Compound, Space group, Case, measured, Method, Atomic volume [Å³ per atom]
GaBi2ScO6, R-3, -, -, MACE-MPA-0 (machine-learned potential), 13.4
ordered Cd0.5Hg0.5Te, P3m1, -, -, PBE, 36.3
V2MnCrO8, C2/m, +1% equibiaxial strain in (001), -, PBE, 12.2
CaSrNF, R3m, -0.5% biaxial strain in the (0001) plane, -, r2SCAN, 17.0
orthorhombic PtSi, Pnma, -, volume 14.79 Å³/atom (diffraction), PBE, 15.4
CuPt-ordered GaP0.5As0.5, R3m, +1% equibiaxial strain in (0001), -, PBEsol, 21.7
Ge3Si2, R-3m, -, -, Tersoff (force field), 21.5
AgY2Ge2, P4/mbm, -, -, PBE, 21.9
CaSn2ZnO4, I4mm, +1% biaxial strain in the (001) plane, -, PBE+D3(BJ), 17.7
tetragonal HfO2, -, -, HfO2 (P21/c): volume 11.53 Å³/atom (diffraction), optB88-vdW, 11.1
CsCl-type CuY, -, -, -, PBE, 21.1
FeTiO4, C222, -, -, PET-OMat-S (machine-learned potential), 11.7